| Formula | Space group | System | Functional | Remark | Average volume per atom [Å³ per atom] | experimental value |
|---|---|---|---|---|---|---|
| MoReC$_{2}$Te$_{2}$ | P2/m | - | SevenNet-l3i5 (machine-learned potential) | doubtful: it relaxed to a cell whose proportions differ from the given one's by over 8% | 18.3 | - |
| Mo$_{4}$GaTe$_{8}$ | F-43m | - | DFT-PBE | - | 25.5 | - |
| hexagonal-diamond germanium | - | under biaxial strain of -1% in the (0001) plane | PET-OMat-S (machine-learned potential) | - | 23.5 | unstrained Ge (Fd-3m): volume = 22.63 Å³/atom (diffraction) |
| Mg$_{6}$Zn$_{2}$Te$_{7}$Se | Imm2 | under biaxial strain of -2.25% in the (001) plane | DFT-PBEsol | - | 24.7 | - |
| Sc$_{2}$InAlN$_{4}$ | C2/m | - | DFT-PBE | - | 11.2 | - |
| ordered W$_{0.5}$Mo$_{0.5}$O$_{3}$ | Fm-3m | under biaxial strain of +1.2% in the (001) plane | DFT-PBEsol | - | 13.9 | - |
| alpha-quartz silicon dioxide | - | at 1.5 gigapascals | non-SCC DFTB (tight binding) | - | 11.7 | SiO2 (P3221) at ambient pressure: volume = 12.56 Å³/atom (diffraction) |
| simple cubic bismuth | Pm-3m | - | r2SCAN+D3(BJ) | - | 33.9 | Bi (R-3m): volume = 35.39 Å³/atom (diffraction) |
| α-gallium(III) oxide | R-3c | at 1.5 gigapascals | SevenNet-l3i5+D3(BJ) (machine-learned potential) | - | 9.8 | Ga2O3 (C2/m) at ambient pressure: volume = 10.44 Å³/atom (273 K, diffraction) |
| Ba$_{3}$V$_{4}$O$_{9}$ | C2 | - | PBE+U | - | 13.6 | - |
| Hf$_{3}$SiO$_{8}$ | Immm | under biaxial strain of -2.25% in the (100) plane | PET-OMat-S (machine-learned potential) | - | 11.1 | - |
| rock-salt ScN | Fm-3m | +1.2% uniaxial strain along [110] | DFT-PBE | - | 11.6 | unstrained ScN (Fm-3m): volume = 10.94 Å³/atom (diffraction) |
| TaMo2 | I4/mmm | - | DFT-PBE | - | 16.6 | - |
| RbZn$_{2}$AsSe | I-4m2 | - | DFT-PBEsol | - | 27.6 | - |
| Ca$_{2}$WReO$_{6}$ | Fm-3m | - | DFT-PBEsol | - | 12.1 | - |
| ScIn3O6 | P-3m1 | -1.6% uniaxial strain along [11-20] | DFT-PBE | - | 13.6 | - |
| SnGe$_{2}$Se$_{2}$Te | P-3m1 | - | DFT-PBE | - | 26.2 | - |
| Cu9In2Sn | P-3m1 | - | PET-OMat-S (machine-learned potential) | - | 14.4 | - |
| WCu$_{5}$ | P6$_{3}$22 | at 9 gigapascals | WC | - | 11.8 | - |
| HfZr$_{2}$N$_{3}$ | Immm | under biaxial strain of +1% in the (100) plane | DFT-PBEsol | - | 11.8 | - |
| LaLuO3 | P3m1 | - | PET-OMat-S (machine-learned potential) | - | 14.7 | - |
| B20 PtAl | P213 | - | DFT-PBE | - | 14.9 | - |
| ordered Sn$_{0.2}$Ge$_{0.4}$Si$_{0.4}$ | Cm | under biaxial strain of -1% in the (100) plane | GFN1-xTB (tight binding) | - | 24.4 | - |
| TiV$_{2}$NbO$_{8}$ | Pmmm | - | SevenNet-l3i5 (machine-learned potential) | - | 11.1 | - |